Task: estimate the rev-vdW-DF2 result for Ta2MnS2Se4 [P3m1] (alternating spin-up and spin-down (10-10) planes).
Answer: V/N 20.4 Å3/atom

Q: What does PET-OMat-S (machine-learned potential) give for MgPtNiIn [F-43m] (external pressure of 4 GPa)?
A: The V/N is 15.6 Å3/atom.

Q: What does GFN1-xTB (tight binding) give for Pb4CdTe5 [C2/m] (external pressure of 1.5 GPa)?
A: The V/N is 29.4 Å3/atom.

Task: estimate the rev-vdW-DF2 result for SnTe [Pnma] (+1% uniaxial strain along [010]).
Answer: V/N 32.2 Å3/atom
When unstrained SnTe (Fm-3m) is measured, the volume is 31.45 Å³/atom (diffraction).

Q: What does r²SCAN+rVV10 give for Nb2Ni [Fmmm] (Fmm2 ordered phase)?
A: The V/N is 15.3 Å3/atom.

Task: estimate the r²SCAN result for Ta3W3Ti2 [Immm].
Answer: V/N 16.8 Å3/atom

Task: estimate the HSE result for Ca3Sc3Ge2TaO14 [P321].
Answer: V/N 13.5 Å3/atom

Task: estimate the rVV10 result for C6H14O5 [C2] (external pressure of 1.5 GPa).
Answer: V/N 7.2 Å3/atom
Experiment gives C6H14O5 (C2) at ambient pressure a volume of 7.92 Å³/atom (296 K, diffraction).

Task: estimate the PET-OMat-S (machine-learned potential) result for Sn2GeSi [R-3m] (-1.2% isotropic strain within the (11-20) plane).
Answer: V/N 28.5 Å3/atom

Q: What does rVV10 give for decane (C10H22) [P-1]?
A: The V/N is 7.3 Å3/atom.
When it is measured, the volume is 7.93 Å³/atom (150 K, diffraction).

Q: What does rev-vdW-DF2 give for HfSnSe4 [P-3m1] (+2% isotropic strain within the (0001) plane)?
A: The V/N is 26.4 Å3/atom.

Q: What does PET-MAD-S 1.6+D3(BJ) (machine-learned potential) give for C7H7NO3S [P-1] (at 4 GPa)?
A: The V/N is 8.2 Å3/atom.
Measurements on C7H7NO3S (P-1) at ambient pressure find a volume of 10.10 Å³/atom (120 K, diffraction).